Calculated properties

Q: What does MACE-MPA-0 (machine-learned potential) give for TaMnB4 (R3m) (-1% biaxial strain in the (0001) plane)?
A: The volume is 9 Å³ per atom.

Task: estimate the SevenNet-l3i5 (machine-learned potential) result for Fe3CoPt3Ni5 (Pmm2) (-2.25% biaxial strain in the (001) plane).
Answer: volume 12 Å³ per atom

Task: estimate the MACE-MPA-0 (machine-learned potential) result for ZnCdSeTe (#160).
Answer: volume 30 Å³ per atom

Task: estimate the GGA-PBEsol result for ordered Sn0.125Si0.375Ge0.5 (#215) ((001) plane strained biaxially by +1%).
Answer: volume 23 Å³ per atom

Task: estimate the MACE-MPA-0 (machine-learned potential) result for In3Ga5N8 (Pm) (+0.5% biaxial strain in the (001) plane).
Answer: volume 13 Å³ per atom

Q: What does r²SCAN give for In2HgTe4 (#40)?
A: The volume is 36 Å³ per atom.
When In2HgTe4 (I-4) is measured, the volume is 33.81 Å³/atom (diffraction).

Q: What does MACE-MPA-0+D3(BJ) (machine-learned potential) give for ordered WS1.75Se0.25 (#6)?
A: The volume is 18 Å³ per atom.

Q: What does PET-OMAD-S (machine-learned potential) give for PbSi3C2Ge2 (#38) (at a pressure of 10 GPa)?
A: The volume is 16 Å³ per atom.

Q: What does PET-OMat-S (machine-learned potential) give for Cr5B2Si (I4/mcm)?
A: The volume is 10 Å³ per atom.

Task: estimate the PBE+D3(BJ) result for antimony tritelluride (#166) (at a pressure of 4.5 GPa).
Answer: volume 29 Å³ per atom
Experimentally, Sb2Te3 (R-3m) at ambient pressure has a volume of 31.24 Å³/atom (diffraction).

Q: What does MACE-MPA-0 (machine-learned potential) give for Zr3Pb2CaO9 (#38) (uniaxial strain ∥ [010]: +1%)?
A: The volume is 15 Å³ per atom.

Q: What does GGA-PBEsol give for TaWMo2N2 (P21/m) (-1.5% uniaxial strain along [100])?
A: The volume is 12 Å³ per atom.